DFT results

[r²SCAN] trigonal Zn2CaF6 in P-31m: average volume per atom = 13 Å³ per atom
[r²SCAN] rhombohedral NdNaS2 in R-3m: average volume per atom = 24 Å³ per atom
[r²SCAN] tetragonal TaTiAlO6 in P42nm: average volume per atom = 10 Å³ per atom
[r²SCAN] BaAl2O4 in Ama2: average volume per atom = 15 Å³ per atom [observed: BaAl2O4 (P6322): volume = 14.88 Å³/atom (diffraction)]
[r²SCAN] orthorhombic ZrAs2 in Pnma: average volume per atom = 19 Å³ per atom [observed: volume = 18.87 Å³/atom (diffraction)]
[r2SCAN+U+rVV10] K4W2OCl10 in I4/mmm: average volume per atom = 26 Å³ per atom [observed: volume = 26.40 Å³/atom (diffraction)]
[r²SCAN] orthorhombic Cu2Ba3O5 in Immm: average volume per atom = 16 Å³ per atom
[r²SCAN] Cu2HfTe3 in C2/m: average volume per atom = 25 Å³ per atom [observed: volume = 24.42 Å³/atom (diffraction)]